First-principles data

Crystal  Space group  System  Functional  Volume [Å³/atom]  observed
rhombohedral Mo₆Cu₇  R3̄m, rhombohedral  under biaxial strain of +2% in the (0001) plane  LDA  13.0  -
orthorhombic HfSiO₄  Ima2, orthorhombic  external pressure of 3 GPa  MACE-MPA-0+D3(BJ) (machine-learned potential)  18.7  HfSiO4 (I41/amd) at ambient pressure: volume = 10.73 Å³/atom (diffraction)
monoclinic Co₄B₃  C2/c, monoclinic  uniaxial [100] strain of +1%  PBEsol  8.0  -
rhombohedral Cu₃TeS₃Cl  R3m, rhombohedral  under biaxial strain of +1% in the (0001) plane  PBEsol  19.6  unstrained Cu3TeS3Cl (R3m): volume = 20.34 Å³/atom (293 K, diffraction)
face-centered cubic Ta  -  -  PET-OMat-S (machine-learned potential)  18.9  Ta (P-421m): volume = 18.41 Å³/atom (diffraction)
Li2TaNbO6  R3  -  PBE  10.8  -
orthorhombic Sr₂HfZrO₆  Amm2, orthorhombic  -  MACE-MPA-0 (machine-learned potential)  14.6  -
trigonal TiW₃Al₂C₂  P3̄m1, trigonal  P3̄m1 ordering, 0% unlike pairs  MACE-MPA-0 (machine-learned potential)  13.3  -